First-principles data

La4HfAs5 (space group I4), (100) surface, 18.8 Å film / HISS / work function: 3.18 eV
Mg3ZnSe4 (space group I-42m) / SCAN+rVV10 / volume: 25.0 Å³ per atom
phi-AgIn2, Ga incorporated on the Ag sublattice (Ga_Ag), substitution level 1/8 / HISS / density of states within about 0.4 eV of the Fermi level: 0.310 states/eV per atom
PbTe2 (space group I4/mcm), (100) surface, 6.9 Å film / HSE06 (remark: doubtful: it includes the strain energy of another functional's geometry) / surface energy: 0.24 J/m²
MnCo3Ni3 (space group P63/m) / HSE06 / calculated band gap: 0.00 eV
thortveitite-type scandium pyrogermanate, (110) slab, t_film = 15.4 Å / HSEsol / electron affinity: 2.61 eV
Pd2AgSn8 (space group C2/m), (100) slab, t_film = 8.2 Å / r2SCAN / mean distance to the nearest neighbour: 2.721 Å / distance between the film's outermost nuclei: 7.026 Å / shortest distance between two atoms: 2.688 Å
MgBiO3 (space group R-3), neutral Li interstitial (Li_i), 70-atom supercell / r2SCAN / largest shift of a host atom: 0.520 Å
V4Al3 (space group I4/mmm) / r2SCAN / formation energy: -0.24 eV per atom
ordered Ga0.4Al0.6N (space group I4/mmm), In incorporated on the Al sublattice (In_Al) (site 1 of 2), substitution level 1/15 / DD-RSH-CAM / calculated widest gap near the Fermi level: 3.965 eV / calculated gap between filled and empty levels: 3.965 eV [experimental value: Ga0.4Al0.6N (alloy, P63mc): band gap = 5.0 eV (film, 10 K, band-edge photoluminescence peak)]
La3AgO6 (space group P2/m), (110) slab, t_film = 6.4 Å / r2SCAN / ionization potential: 5.57 eV
CuAu-ordered copper indium sulfide, Ag incorporated on the Cu sublattice (Ag_Cu), doped with 25% silver / HSE06 / lattice constant a: 3.983 Å / mean distance from the doped site to its 4 nearest neighbours: 2.507 Å